A 2D slab of Hf3S5Se was studied in DFT (LDA), where its computed widest gap near the Fermi level equals 0.865 eV and its computed gap between filled and empty levels equals 0.865 eV.
Within optB88-vdW, the (11-20) surface of In2PAs [P3m1] (6.3 Å film) is found to have a surface energy of 0.6 J/m2.
SnNbS4 [P3m1] was studied in rev-vdW-DF2, where its density of states within about 0.4 eV of the Fermi level equals 0.329 states/eV per atom.
A 2D slab of beta-MgCl2 (4L) was studied in r2SCAN+rVV10, where its electron affinity equals 1.9 eV.
A neutral vacancy on the copper sublattice (VCu) in AgCuAl2 [P2/m] (vs. pure elements, 32 atoms/cell) was studied in DFT-PBE, where its defect formation energy equals 0.6 eV.
A 2D slab of PtNiO4 [C2/m] (2L) was studied in DFT (LDA), where its computed smallest direct gap equals 0.492 eV.
Measurements on NbN (phase not stated) find a work function of 3.92 eV. Within DFT-PBEsol, anti-NiAs-type NbN (10-10) (10.2 Å thin film) is found to have a work function of 3.7 eV.
The (001) facet of reidite (ZrSiO4) (10.5 Å thin film) was studied in r2SCAN+rVV10, where its surface energy equals 1.4 J/m2.
Experimentally, bulk LiBO2 (P21/c) has an optical gap of 7.56 eV (vacuum-UV transmission cutoff). Within HSE06@PBE, LiBO2 (110) [I-42d] (8.9 Å thin film) is found to have a computed band gap of 7.1 eV.
Within DFT-PBE, a (110) slab of CaTe (thickness ~9 Å, Cd replacing the outermost Ca atoms) is found to have an ionization energy of 5.3 eV.
TiNbRu4Al2 [R-3m] was studied in DFT-PBE, where its density of states within about 0.4 eV of the Fermi level equals 0.469 states/eV per atom.
In the lab, RuSb2 (Pnnm) shows a volume of 21.05 Å³/atom (diffraction). Within PET-OMAD-S (machine-learned potential), marcasite-type RuSb2 [Pnnm] is found to have a volume of 21 Å³/atom.
Within DFT-PBE, fluorine incorporated on the oxygen sublattice (FO) (next to 3 Ca and 3 Sr) in Sr2CaO3 [P-3m1] (in-plane biaxial strain of -2.4%, (0001) orientation (pseudocubic {111}), 1-in-12 substitution) is found to have a computed widest gap near the Fermi level of 3.158 eV and a computed gap between filled and empty levels of 0.000 eV.
Measurements on bulk Li (bcc, Im-3m) find a band gap of 0 eV (a metal, no gap). Within BLYP, Li (110) [Im-3m] (12.1 Å thin film) is found to have a computed band gap of 0.0 eV.
Within DFT-PBEsol, a 2D slab of Ge2Sb4SeSTe6 is found to have a mean distance to the nearest neighbour of 2.865 Å, a height between the outermost atoms of 10.56 Å, a lattice constant a of 4.129 Å, a lattice constant b of 7.144 Å, a mean distance from Se to its 6 nearest neighbours of 2.919 Å and a mean distance from S to its 6 nearest neighbours of 2.887 Å.
A neutral vacancy on the carbon sublattice (VC) (5-fold site) in Al4C3 [C2/m] (in-plane strain: +1.2% biaxial, plane: (11-20), cell size: 28 atoms, μ_Al at the Al-rich limit) was studied in DFT-PBE, where its defect formation energy equals 2.5 eV.
Within DFT-PBE, a neutral vacancy on the silicon sublattice (VSi) (next to 3 Hf, 9 Si, 1 Ti and 1 W) in Hf2TiWSi8 [C222] (vs. pure elements, 24 atoms/cell) is found to have a defect formation energy of 1.9 eV.
Within DFT-PBEsol, KAlTe2 (101) [I4/mcm] (5.3 Å thin film) is found to have a surface energy of 0.1 J/m2.
InGa4As3Sb2 [Cm] was studied in DFT-PBE, where its energy of mixing from In5As3Sb2 and Ga5As3Sb2 in the Cm structure equals 1.505 meV/atom.
Within SevenNet-0 (machine-learned potential), the (111) surface of Mg3Cd [Pm-3m] (7.5 Å film) is found to have a surface energy of 0.5 J/m2.
Ba10InAl10Bi [Pmm2] was studied in DFT-PBE, where its density of states within about 0.4 eV of the Fermi level equals 0.528 states/eV per atom.
In the lab, Sr2PdO3 (Immm) shows a volume of 15.10 Å³/atom (diffraction). Sr2PdO3 [Immm] was studied in DFT-PBEsol, where its volume equals 15 Å³/atom.
Within DFT-PBE, ordered W0.5Mo0.5Si2 (110) [P4/mmm] (6.8 Å thin film) is found to have a surface energy of 2.2 J/m2.
TiAl (10-10) [P-3m1] (5.1 Å thin film) was studied in DFT-r2SCAN, where its work function equals 4.2 eV.
Phosphorus incorporated on the sulfur sublattice (PS) in InAlS3 [R3c] (1-in-18 replacement) was studied in DFT (LDA) (remark: doubtful: it includes the strain energy of another functional's geometry), where its substitution energy equals 2.4 eV.
Within r2SCAN+D3(BJ), Te substituting for I (site 2 of 2) in beta-BiI [C2/m] (1 in 12) is found to have a lattice constant a of 14.78 Å, a lattice constant b of 4.381 Å, a lattice constant c of 10.56 Å, a mean distance from the doped site to its 2 nearest neighbours of 2.963 Å and a change in volume per atom of -1.975 %.
As measured, ErP (Fm-3m) has an ordered moment of 5.7 μB (powder, for Er, neutron diffraction). Within DFT-r2SCAN, rock-salt ErP (remark: not the ground state) is found to have a density of states within about 0.2 eV of the Fermi level of 2.506 states/eV per atom, a mean Fermi velocity of 0.419 10⁵ m/s, a spin polarisation near the Fermi level of -96.29 % and a largest spin moment on one atom of 2.915 μB.
A substitutional cadmium impurity (CdIn) in bcc In (1-in-32 replacement) was studied in DFT-r2SCAN (remark: doubtful), where its density of states within about 0.4 eV of the Fermi level equals 0.475 states/eV per atom.
InAlPAs (11-20) [R3m] (8.2 Å thin film) was studied in DFT-PBE, where its computed smallest direct gap equals 1.486 eV.
Within PET-OMAD-S (machine-learned potential), In4B2As3P3 [P1] is found to have a shear modulus (Hill average) of 40.10 GPa, a Young's modulus (Hill average) of 102.3 GPa, a highest zone-centre vibration of the computed cell of 695.8 cm⁻¹ and an energy of mixing from In2BAs3 and In2BP3 in the Imm2 structure of -19.41 meV/atom.
Experimentally, Al (Fm-3m) has a Poisson's ratio of 0.33 (cast), a longitudinal speed of sound of 6400 m/s (298 K), a transverse speed of sound of 3.04 km/s (approximate) and a Debye temperature of 395 K (from electrical resistivity). Al [I4/mmm] was studied in PET-MAD-S 1.6 (machine-learned potential), where its elastic constant C44 equals 36.90 GPa, its Poisson's ratio (Hill average) equals 0.335, its longitudinal speed of sound in a polycrystal equals 6.684 km/s, its transverse speed of sound in a polycrystal equals 3.333 km/s and its elastic Debye temperature equals 442.5 K.
A neutral vacancy on the hydrogen sublattice (VH) (site 1 of 3) in Ba2H6CoO6 [P2_1/c] (vs. pure elements, 30 atoms/cell) was studied in DFT-PBE, where its defect formation energy equals 0.9 eV.